Calculated properties

Task: estimate the PET-MAD-S 1.6 (machine-learned potential) result for Ta2S5 [I4/mmm] (remark: without LO-TO splitting).
Answer: top zone-centre optical mode 523 cm⁻¹

Task: estimate the RPBE result for fluorite-type PtSn2 [Fm-3m] (remark: without LO-TO splitting).
Answer: top zone-centre optical mode 130 cm⁻¹

Q: What does SevenNet-0 (machine-learned potential) give for CeZnCuO4 [I4mm] (remark: without LO-TO splitting)?
A: The top zone-centre optical mode is 488 cm⁻¹.

Q: What does rev-vdW-DF2 give for rock-salt ZnS [Fm-3m] (remark: doubtful; without LO-TO splitting)?
A: The top zone-centre optical mode is 93 cm⁻¹.
When ZnS (F-43m) is measured, the highest zone-centre phonon is 277 cm⁻¹ (Raman scattering at room temperature).

Task: estimate the DFT-PBEsol result for Zn3SSe2 [I-4m2] (remark: without LO-TO splitting).
Answer: top zone-centre optical mode 295 cm⁻¹

Q: What does RPBE give for AlB2-type ScB2 (remark: without LO-TO splitting)?
A: The top zone-centre optical mode is 751 cm⁻¹.

Task: estimate the PET-OMAD-S (machine-learned potential) result for W3ReO12 [Im-3m] (remark: without LO-TO splitting).
Answer: top zone-centre optical mode 992 cm⁻¹

Task: estimate the r2SCAN+D3(BJ) result for 1T-HfTe2 [P-3m1] (remark: without LO-TO splitting).
Answer: top zone-centre optical mode 182 cm⁻¹

Task: estimate the DFT-PBE result for δ-VN (remark: without LO-TO splitting).
Answer: top zone-centre optical mode 359 cm⁻¹

Task: estimate the DFT-PBEsol result for SnO2 [C2221] (remark: without LO-TO splitting).
Answer: top zone-centre optical mode 911 cm⁻¹
Experiment gives SnO2 (rutile, P42/mnm) a highest zone-centre phonon of 776 cm⁻¹ (B2g Raman).

Task: estimate the PET-MAD-S 1.6 (machine-learned potential) result for ScGaAl4N6 [Cm] (remark: without LO-TO splitting).
Answer: top zone-centre optical mode 819 cm⁻¹

Q: What does rSCAN give for alpha-Sn (remark: without LO-TO splitting)?
A: The top zone-centre optical mode is 189 cm⁻¹.
In experiments on Sn (alpha-Sn, diamond structure, Fd-3m), the highest zone-centre phonon is 197 cm⁻¹ (film, Raman spectroscopy).

Q: What does SevenNet-l3i5 (machine-learned potential) give for ScY2AlO6 [R3] (remark: without LO-TO splitting)?
A: The top zone-centre optical mode is 627 cm⁻¹.

Q: What does DFT-PBE give for Al4P3As [P-4m2] (+2.25% biaxial strain in the (001) plane) (remark: without LO-TO splitting)?
A: The top zone-centre optical mode is 433 cm⁻¹.

Task: estimate the PBE+D3 result for LiCaGaAs2 [P3m1] (remark: without LO-TO splitting).
Answer: top zone-centre optical mode 372 cm⁻¹

Q: What does PET-OMat-S (machine-learned potential) give for Li2IrMoO6 [R-3] (remark: without LO-TO splitting)?
A: The top zone-centre optical mode is 783 cm⁻¹.

Q: What does DFT-PBE give for ordered Hf0.5Zr0.5S2 [P-4m2] (remark: without LO-TO splitting)?
A: The top zone-centre optical mode is 368 cm⁻¹.

Task: estimate the DFT-PBEsol result for alpha-quartz SiO2 [P3121] (remark: without LO-TO splitting).
Answer: top zone-centre optical mode 1140 cm⁻¹
Measurements on it find a highest zone-centre phonon of 1157 cm⁻¹ (1.5 K, infrared reflectivity fit).

Task: estimate the rigid-ion Morse (force field) result for rutile GeO2 [P42/mnm] ((110) in-plane biaxial strain of +1.5%) (remark: without LO-TO splitting).
Answer: top zone-centre optical mode 952 cm⁻¹
Experimentally, unstrained GeO2 (rutile, P42/mnm) has a highest zone-centre phonon of 870 cm⁻¹ (B2g Raman).

Q: What does DFT-PBE give for LiBSe2 [P3m1] (remark: without LO-TO splitting)?
A: The top zone-centre optical mode is 756 cm⁻¹.

Task: estimate the DFT (LDA) result for an atomically thin sheet of InTe (remark: without LO-TO splitting).
Answer: top zone-centre optical mode 212 cm⁻¹

Task: estimate the DFT-PBEsol result for Bi3Sb [R3m] (remark: without LO-TO splitting).
Answer: top zone-centre optical mode 129 cm⁻¹

Q: What does PET-MAD-S 1.6 (machine-learned potential) give for In2GaSb3 [I-4m2] (remark: without LO-TO splitting)?
A: The top zone-centre optical mode is 202 cm⁻¹.

Task: estimate the PET-OMAD-S+D3(BJ) (machine-learned potential) result for Al2NP [P3m1] (under an applied pressure of 10 GPa) (remark: without LO-TO splitting).
Answer: top zone-centre optical mode 775 cm⁻¹

Task: estimate the GFN1-xTB (tight binding) result for an atomically thin sheet of WSSe (biaxial strain ε∥ = +0.75%) (remark: without LO-TO splitting).
Answer: top zone-centre optical mode 418 cm⁻¹

Q: What does rigid-ion Morse (force field) give for ordered Zn2Sn0.5Si0.5O4 [I-4] (remark: without LO-TO splitting)?
A: The top zone-centre optical mode is 846 cm⁻¹.

Task: estimate the PET-OMat-S (machine-learned potential) result for SnGe4C [P3m1] (remark: without LO-TO splitting).
Answer: top zone-centre optical mode 584 cm⁻¹

Q: What does PET-OMAD-S (machine-learned potential) give for an atomically thin sheet of AgP2BiS6 (in the AgP2BiSe6 lattice) (remark: without LO-TO splitting)?
A: The top zone-centre optical mode is 548 cm⁻¹.

Q: What does PET-MAD-S 1.6 (machine-learned potential) give for Cu2O [Pn-3m] (uniaxial strain ∥ [111]: -3%) (remark: without LO-TO splitting)?
A: The top zone-centre optical mode is 666 cm⁻¹.
Experimentally, unstrained Cu2O (cuprite, Pn-3m) has a highest zone-centre phonon of 605 cm⁻¹ (single crystal, infrared reflectance with Kramers-Kronig transformation).

Task: estimate the DFT-PBEsol result for tetragonal Pt2Si (remark: without LO-TO splitting).
Answer: top zone-centre optical mode 354 cm⁻¹

Task: estimate the DFT-PBE result for ordered LiCl0.2Br0.8 [I4/mmm] (remark: without LO-TO splitting).
Answer: top zone-centre optical mode 343 cm⁻¹

Task: estimate the MACE-MPA-0 (machine-learned potential) result for NaAu4Bi2 [R-3m] (remark: without LO-TO splitting).
Answer: top zone-centre optical mode 152 cm⁻¹